Calculated properties

Task: estimate the r²SCAN result for K<sub>7</sub>Mn<sub>2</sub>O<sub>6</sub>Br<sub>3</sub> [Cm].
Answer: maximum on-site magnetic moment 2.40 μ_B, μ_0M_s 0.00 T and energy change from FM to the most stable non-FM ordering -166.8 meV per magnetic atom

Task: estimate the GGA-PBE result for cobalt dichloride [P2<sub>1</sub>/c].
Answer: maximum on-site magnetic moment 2.44 μ_B, μ_0M_s 0.00 T and energy change from FM to the most stable non-FM ordering -39 meV per magnetic atom
Experiment gives CoCl2 (R-3m) an ordered moment of 3 μB (for Co, neutron diffraction).

Q: What does r²SCAN give for LiMn<sub>6</sub>Ga<sub>2</sub>Ge<sub>4</sub> [Amm2]?
A: The maximum on-site magnetic moment is 3.19 μ_B, the μ_0M_s is 0.00 T, the absolute value of the spin polarization at E<sub>F</sub> is 0.0 % and the energy change from FM to the most stable non-FM ordering is -33 meV per magnetic atom.

Q: What does r²SCAN+U+rVV10 give for Cs<sub>3</sub>FeCl<sub>5</sub> [Cmcm]?
A: The maximum on-site magnetic moment is 3.56 μ_B, the μ_0M_s is 0.00 T and the energy change from FM to the most stable non-FM ordering is -2 meV per magnetic atom.

Q: What does GGA-PBE give for CoFeO<sub>3</sub> [R3c]?
A: The maximum on-site magnetic moment is 3.26 μ_B, the μ_0M_s is 0.00 T and the energy change from FM to the most stable non-FM ordering is -346 meV per magnetic atom.

Q: What does r²SCAN give for manganese thiochromite [Imma]?
A: The maximum on-site magnetic moment is 4.16 μ_B, the μ_0M_s is 0.47 T, the absolute value of the spin polarization at E<sub>F</sub> is 100 % and the energy change from FM to the most stable non-FM ordering is -5.7 meV per magnetic atom.
In the lab, MnCr2S4 (Fd-3m) shows an ordered moment of 4.7 μB (powder, for Mn, 4.2 K, neutron diffraction). In the lab, MnCr2S4 (spinel, Fd-3m) shows a saturation moment per atom of 0.171 μB (canted Yafet-Kittel spin structure).

Task: estimate the r²SCAN+U+rVV10 result for Rb<sub>2</sub>MnTiBr<sub>6</sub> [Pmma].
Answer: maximum on-site magnetic moment 4.52 μ_B, μ_0M_s 0.00 T and energy change from FM to the most stable non-FM ordering -65 meV per magnetic atom

Task: estimate the GGA-PBE result for Zr<sub>2</sub>FeCo<sub>3</sub> [R-3m].
Answer: maximum on-site magnetic moment 1.95 μ_B, μ_0M_s 0.42 T, absolute value of the spin polarization at E<sub>F</sub> 33 % and energy change from FM to the most stable non-FM ordering 8 meV per magnetic atom

Task: estimate the r²SCAN result for Ta2Mn3Fe [P63/mmc].
Answer: maximum on-site magnetic moment 2.25 μ_B, μ_0M_s 0.00 T, absolute value of the spin polarization at E<sub>F</sub> 0.0 % and energy change from FM to the most stable non-FM ordering -56 meV per magnetic atom

Task: estimate the GGA-PBE result for Eu<sub>2</sub>CrTaO<sub>6</sub> [P2<sub>1</sub>/c].
Answer: maximum on-site magnetic moment 6.56 μ_B, μ_0M_s 1.04 T, absolute value of the spin polarization at E<sub>F</sub> 100 % and energy change from FM to the most stable non-FM ordering -65 meV per magnetic atom

Task: estimate the r²SCAN+U result for NiTc2O8 [P-3m1] (remark: the magnetic order is undecided).
Answer: maximum on-site magnetic moment 1.71 μ_B, μ_0M_s 0.13 T and energy change from FM to the most stable non-FM ordering 0.0 meV per magnetic atom

Task: estimate the r²SCAN result for Th<sub>2</sub>FeOs<sub>3</sub> [P6<sub>3</sub>/mmc].
Answer: maximum on-site magnetic moment 2.94 μ_B, μ_0M_s 0.00 T, absolute value of the spin polarization at E<sub>F</sub> 0.0 % and energy change from FM to the most stable non-FM ordering -18.9 meV per magnetic atom

Task: estimate the r²SCAN result for rhombohedral Na$_2$O$_6$RhTi [No. 146].
Answer: maximum on-site magnetic moment 1.16 μ_B, μ_0M_s 0.00 T and energy change from FM to the most stable non-FM ordering -19 meV per magnetic atom

Q: What does r²SCAN+U give for Li2Fe2(SO4)2F3 [P1] (remark: the magnetic order is undecided)?
A: The maximum on-site magnetic moment is 4.03 μ_B, the μ_0M_s is 0.05 T and the energy change from FM to the most stable non-FM ordering is -19 meV per magnetic atom.

Q: What does r²SCAN give for Th2Ti2Sb2O3 [I4/mmm] (remark: the magnetic order is undecided)?
A: The maximum on-site magnetic moment is 0.10 μ_B, the μ_0M_s is 0.03 T, the absolute value of the spin polarization at E<sub>F</sub> is 25 % and the energy change from FM to the most stable non-FM ordering is 1 meV per magnetic atom.

Q: What does r²SCAN+rVV10 give for EuBiO<sub>4</sub> [C2/c]?
A: The maximum on-site magnetic moment is 5.94 μ_B, the μ_0M_s is 0.00 T and the energy change from FM to the most stable non-FM ordering is -1 meV per magnetic atom.

Q: What does r²SCAN+U give for Ba<sub>2</sub>CrNpO<sub>6</sub> [Fm-3m]?
A: The maximum on-site magnetic moment is 2.45 μ_B, the μ_0M_s is 0.08 T and the energy change from FM to the most stable non-FM ordering is -25.7 meV per magnetic atom.

Q: What does r²SCAN give for ThU<sub>2</sub>Se<sub>3</sub>S<sub>3</sub> [P-62m]?
A: The maximum on-site magnetic moment is 1.95 μ_B, the μ_0M_s is 0.00 T and the energy change from FM to the most stable non-FM ordering is -3 meV per magnetic atom.

Q: What does r²SCAN+D4 give for 2H-tantalum(IV) sulfide (remark: the magnetic order is undecided)?
A: The maximum on-site magnetic moment is 0.31 μ_B, the μ_0M_s is 0.13 T, the absolute value of the spin polarization at E<sub>F</sub> is 48 % and the energy change from FM to the most stable non-FM ordering is 2 meV per magnetic atom.

Q: What does r²SCAN+U give for KPdCrF<sub>6</sub> [R-3m]?
A: The maximum on-site magnetic moment is 2.42 μ_B and the μ_0M_s is 0.00 T.

Task: estimate the GGA-PBE result for CaMg<sub>2</sub>NiO<sub>4</sub> [P4/mmm].
Answer: maximum on-site magnetic moment 1.38 μ_B, μ_0M_s 0.00 T and energy change from FM to the most stable non-FM ordering -278 meV per magnetic atom

Task: estimate the r²SCAN result for K<sub>2</sub>CrS<sub>2</sub> [Ibam].
Answer: maximum on-site magnetic moment 3.14 μ_B, μ_0M_s 0.00 T and energy change from FM to the most stable non-FM ordering -132.1 meV per magnetic atom

Task: estimate the r²SCAN result for NiInGaS<sub>4</sub> [P3m1] (remark: the magnetic order is undecided).
Answer: maximum on-site magnetic moment 1.44 μ_B, μ_0M_s 0.00 T and energy change from FM to the most stable non-FM ordering -1 meV per magnetic atom

Task: estimate the r²SCAN result for Cs2CuF6 [I4/mmm] (remark: the magnetic order is undecided).
Answer: maximum on-site magnetic moment 0.51 μ_B, μ_0M_s 0.07 T and energy change from FM to the most stable non-FM ordering 0.0 meV per magnetic atom

Task: estimate the r²SCAN result for cobalt mercury tetraselenocyanate [I-4] (remark: the magnetic order is undecided).
Answer: maximum on-site magnetic moment 2.39 μ_B, μ_0M_s 0.11 T and energy change from FM to the most stable non-FM ordering 0.0 meV per magnetic atom

Task: estimate the r²SCAN+U+rVV10 result for CdNi<sub>2</sub>O<sub>4</sub> [I4<sub>1</sub>/amd].
Answer: maximum on-site magnetic moment 1.02 μ_B, μ_0M_s 0.31 T and energy change from FM to the most stable non-FM ordering 2 meV per magnetic atom

Q: What does r²SCAN+rVV10 give for Rb<sub>2</sub>VI<sub>2</sub>Br<sub>4</sub> [Fmmm]?
A: The maximum on-site magnetic moment is 1.08 μ_B, the μ_0M_s is 0.00 T and the energy change from FM to the most stable non-FM ordering is -1 meV per magnetic atom.

Q: What does r²SCAN+U give for ordered Na<sub>0.5</sub>Li<sub>0.5</sub>VO<sub>2</sub> [Cm]?
A: The maximum on-site magnetic moment is 1.52 μ_B, the μ_0M_s is 0.00 T, the absolute value of the spin polarization at E<sub>F</sub> is 0.0 % and the energy change from FM to the most stable non-FM ordering is -41 meV per magnetic atom.

Q: What does r²SCAN+rVV10 give for KVBr<sub>3</sub> [P6<sub>3</sub>/mmc]?
A: The maximum on-site magnetic moment is 2.47 μ_B, the μ_0M_s is 0.00 T and the energy change from FM to the most stable non-FM ordering is -133.6 meV per magnetic atom.

Q: What does r²SCAN+rVV10 give for ReCl4 [Cmmm]?
A: The maximum on-site magnetic moment is 0.97 μ_B and the μ_0M_s is 0.00 T.

Q: What does GGA-PBE give for Zr<sub>2</sub>TiAl [Fm-3m]?
A: The maximum on-site magnetic moment is 1.22 μ_B, the μ_0M_s is 0.00 T, the absolute value of the spin polarization at E<sub>F</sub> is 0.0 % and the energy change from FM to the most stable non-FM ordering is -32 meV per magnetic atom.

Task: estimate the r²SCAN+U result for MnFe<sub>2</sub>ReO<sub>6</sub> [R3].
Answer: maximum on-site magnetic moment 4.06 μ_B, μ_0M_s 0.22 T and energy change from FM to the most stable non-FM ordering -44.7 meV per magnetic atom